When Sr3ZnN2O (P4/mmm) is calculated with r2SCAN, the computed bandgap is 1.24 eV.
We ran r2SCAN on ZrTaW2Si2 (Fmm2) and found that its bulk resistivity at room temperature is 54.5 μΩ·cm.
We ran PET-MAD-S 1.6 (machine-learned potential) on In2Ga4AlP7 (Imm2) and found that its K0 is 74 GPa.
When tetragonal Al4V2Hf (I4/mmm) is calculated with MS-PBEl, the formation energy per atom is -0.34 eV per atom.
We ran HSE06 on tetragonal Al3Ir2Mn (P4/mmm) (remark: doubtful: it relaxed to a cell whose proportions differ from the given one's by over 8%) and found that its volume is 13.9 A^3/atom.
When tetragonal Ga4SbPBi2 (I-4) is calculated with HSE06, the volume is 27.8 A^3/atom.
When orthorhombic PtPdRb4H4 (Cmmm) is calculated with PET-MAD-S 1.6 (machine-learned potential), the K0 is 18 GPa.
When monoclinic SiGeO4 (Cc) is calculated with HSE06, the computed direct band gap is 6.674 eV.
We ran OFR2 on rhombohedral Al4GaN2As3 (R3m) (remark: doubtful: it includes the strain energy of another functional's geometry) and found that its formation energy per atom is -0.47 eV per atom.
When Ta2Hf3VC3 (P3m1) is calculated with r2SCAN+D3(BJ), the formation energy per atom is -0.64 eV per atom.
We ran PBEsol on orthorhombic CuSrO2 (pressure: 5 GPa) (remark: without LO-TO splitting) and found that its ω_max(Γ) is 593 cm-1. Experiment gives CuSrO2 (Cmcm) at ambient pressure a highest zone-centre phonon of 580 cm⁻¹ (single crystal, polarized far-infrared reflectivity fit).
We ran PBEsol on tetragonal Ru2YP2 (I4/mmm) (under +1.12% shear between [100] and [001]) and found that its computed bandgap is 0.00 eV.